Simulation summary

barium disilicate (BaSi₂O₅) [P2₁/c] by DFT (r2SCAN) => volume 11.8 Å³/atom [measured: BaSi2O5 (Pnma): volume = 15.05 Å³/atom (diffraction)]
KZnZrF₇ [Cmcm] by DFT (r2SCAN) => volume 14.1 Å³/atom
Ba₃YIn₂O₄ [P4̄2m] by DFT (PBEsol) => volume 22.4 Å³/atom
Hf₂ZnGe₃Se [P4/nmm] by DFT (r2SCAN) => volume 17.7 Å³/atom
Cs₃TlNi₂Te₃S [P2₁] by DFT (r2SCAN) => volume 33.5 Å³/atom
LiCa₂CeSeS₃ [Pnma] by DFT (r2SCAN) => volume 23.9 Å³/atom
Fe₅B₆ [Cmmm] by DFT (r2SCAN) => volume 7.9 Å³/atom
Y₂Al₂₅N₂₇ [P3m1] by DFT (r2SCAN) => volume 10.8 Å³/atom
YWO₄ [P2/c] by DFT (r2SCAN) => volume 12.2 Å³/atom
YCo [P63/mmc] by DFT (r2SCAN) => volume 22.9 Å³/atom
PbMnO₄ [Pbcn] by r2SCAN+U => volume 11.5 Å³/atom
Ba₂ZrSe₂S₂ [I4/mmm] by DFT (r2SCAN) => volume 29.3 Å³/atom
CuHg₂PCl₂ [I4̄2d] by hybrid DFT (HSE06) => volume 26.8 Å³/atom
Zn5Al18O32 [R3m] by hybrid DFT (HSE06) => volume 9.4 Å³/atom
TlUO₃ [Pm3̄m] by DFT (r2SCAN) => volume 16.2 Å³/atom
CH₃NH₃TlGe₂Cl₆ [P1] by r2SCAN+rVV10 => volume 19.1 Å³/atom
Ta₂Sb₃S₄ [P3̄m1] by r2SCAN+D4 => volume 21.6 Å³/atom
BaSr₃Te₂Se₂ [P4/nmm] by r2SCAN+rVV10 => volume 35.2 Å³/atom
Na2Ge2O3 [I213] by DFT (r2SCAN) => volume 14.5 Å³/atom
Cu3POSe3 [Cm] by hybrid DFT (HSE06) => volume 19.4 Å³/atom
La₈Ga₁₆O₃₅Se [C2] by r2SCANh => volume 13.4 Å³/atom
CaSn2P2 [R-3m] by DFT (r2SCAN) => volume 24.6 Å³/atom
OsInGaAl [Pmn2₁] by r2SCAN+rVV10 => volume 19.2 Å³/atom
SrSnN₂ [P4/nmm] by DFT (r2SCAN) => volume 16.6 Å³/atom